Pb5Ge3O11 (P3)
functional: vdW-DF-cx
cell length a: 10.222 Å
c lattice constant: 10.686 Å
experimental value: a = 10.19, c = 10.624 Å (diffraction)

CsCl-type caesium iodide
functional: GGA-PBE
ΔH_f: -1.54 eV/atom
experimental value: formation enthalpy -336.7 kJ/mol (B2, 298 K)

bcc elemental potassium
functional: revPBE+D3
C33: 4.7 GPa
C44: 3.1 GPa
C66: 3.1 GPa
experimental value: C44 1.88 GPa (cubic, single crystal, 295 K)

orthorhombic CeNiC2 (Amm2)
functional: r²SCANh
polycrystalline shear modulus G: 86.9 GPa
polycrystalline Young's modulus E: 216 GPa
ν (polycrystalline): 0.241
C11: 172 GPa
C12: 71.3 GPa
C13: 83.1 GPa

B2 ZrRu (Pm-3m)
functional: GGA-PBEsol
cell length a: 3.231 Å
experimental value: a = 3.25 Å (diffraction)

orthorhombic CsGdZnTe3 (Cmcm)
functional: r²SCAN, corrected for spin-orbit coupling
calculated band gap: 1.52 eV
experimental value: band gap 2.12 eV (orthorhombic, approximate)

orthorhombic bismuth orthotantalate, at the r²SCAN equilibrium geometry
functional: QSGW
calculated smallest direct gap: 5.87 eV
experimental value: BiTaO4 (P-1): band gap 3.06 eV (powder, UV-vis diffuse reflectance)

delta-MoN (P63mc)
functional: r²SCAN+D3
Mo spin moment: 0.00 Bohr magnetons

cubic ytterbium(II) telluride (YbTe) (Fm-3m)
functional: r²SCAN+D3
cell length a: 6.223 Å
experimental value: a = 6.353 Å (NaCl type)

aluminium nitride (AlN)
functional: r²SCANh
remark: the highest polar mode's
zone-center TO phonon frequency: 684 cm⁻¹
experimental value: zone-centre TO phonon 667 cm⁻¹ (wurtzite, E1, whisker, Raman scattering)

Cs2Hg3I8 (Cm), on the r2SCAN+rVV10 structure
functional: LC-ωPBE
calculated smallest direct gap: 7.30 eV

C15b ZrNi5
functional: HSEsol
ΔH_f: -0.33 eV/atom
experimental value: formation enthalpy -210 kJ/mol, or -0.362 eV per atom

monoclinic dicopper tin trisulfide (Cu2SnS3) (Cc)
functional: PBE0
calculated smallest direct gap: 1.42 eV

rock salt zirconium(III) nitride
functional: r²SCANh
ΔH_f: -1.94 eV/atom
experimental value: formation enthalpy -87 kcal/mol, or -1.89 eV/atom (298 K)

monoclinic NbS2Cl2 (C2/m)
functional: PBE0
remark: it relaxed far from the starting structure
calculated band gap: 3.42 eV
experimental value: band gap 1.89 eV (single crystal, 298 K, indirect, optical absorption)

triclinic barium zinc diphosphate (BaZnP2O7) (P-1)
functional: BLYP
high-frequency dielectric constant: 2.82